First-principles data

crystal & space group & functional & cell volume per atom [Å³ per atom] & experiment \\
\hline
HgIn2S4 & Fd-3m & PBEsol & 23.0 & volume = 22.57 Å³/atom (diffraction) \\
Pb3BiV3O12 & Cc & AM05 & 16.8 & - \\
graphite (C) & P6$_{3}$/mmc, hexagonal & LAK & 9.2 & volume = 8.82 Å³/atom (diffraction) \\
Zn3P2S8 & P-4n2 & r2SCAN & 21.5 & volume = 21.31 Å³/atom (diffraction) \\